DFT results

With GGA-PBEsol, we obtain for BiFe₂O₆Sc (space group R3) (spins alternating (0001) planes) a max. atomic spin moment m_s of 3.635 Bohr magnetons.
Calculations on Cs₂NiO₂ (space group I4/mmm) with WC yield a max. atomic spin moment m_s of 1.240 Bohr magnetons.
With GGA-PBE, we obtain for CoMg₂Mn (space group P6₃cm) a max. atomic spin moment m_s of 3.320 Bohr magnetons.
With GGA-PBEsol, we obtain for spinel CdCr₂O₄ (spins alternating (001) planes) a max. atomic spin moment m_s of 2.740 Bohr magnetons and a ΔE vs. ferromagnetic start of -12.88 meV per Cr atom.
As measured, KMnF3 (Pm-3m) has an ordered moment of 5 μB (perovskite, for Mn). With HSEsol, we obtain for cubic perovskite KMnF3 (space group Pm-3m) a max. atomic spin moment m_s of 4.595 Bohr magnetons.
With r²SCAN, we obtain for a two-dimensional (2D) nanosheet of BrCrO (+1.5% biaxial strain in its plane) a max. atomic spin moment m_s of 2.906 Bohr magnetons.
With WC, we obtain for KMnH3 (space group Pm-3m) (spins ferromagnetic) a max. atomic spin moment m_s of 4.336 Bohr magnetons.
With GGA-PBE, we obtain for CrTaO4 (space group I41md) (+3% biaxial strain in the (001) plane) a max. atomic spin moment m_s of 2.987 Bohr magnetons.
When MnO (R-3m) is measured, the ordered moment is 4.61 μB (for Mn, 2 K, neutron powder diffraction). With WC, we obtain for MnO (space group R-3m) a max. atomic spin moment m_s of 4.351 Bohr magnetons.
With PBE+U, we obtain for Cr₂O₆S (space group P4₂/mnm) a max. atomic spin moment m_s of 2.850 Bohr magnetons.
Calculations on Mn₂SSe (space group C222) (+2.25% shear strain between [001] and [100]) with GGA-PBEsol yield a max. atomic spin moment m_s of 3.935 Bohr magnetons.
With GGA-PBE, we obtain for tetragonal O₇Ru₂Sr₃ (remark: doubtful) a max. atomic spin moment m_s of 1.072 Bohr magnetons.
With GGA-PBE, we obtain for Ca6Ni2Sn7 (space group C2/m) a max. atomic spin moment m_s of 0.000 Bohr magnetons.
Calculations on Cl₈CoLi₆ (space group Fm3̄m) (-0.8% biaxial strain in the (111) plane) with LDA yield a max. atomic spin moment m_s of 2.373 Bohr magnetons, a strain energy per atom of 0.508 meV per atom and an average of the two in-plane principal stresses (tension taken as positive) of -0.619 GPa.
In experiments on unstrained MnS (α, Fm-3m), the ordered moment is 5 μB (for Mn, 4.2 K). Calculations on MnS (space group R3̄m) (-2.4% biaxial strain in the (0001) plane) with LDA yield a max. atomic spin moment m_s of 4.313 Bohr magnetons.
Calculations on Cs2KNi3F9 (space group P63/mmc) with r²SCAN yield a max. atomic spin moment m_s of 1.740 Bohr magnetons.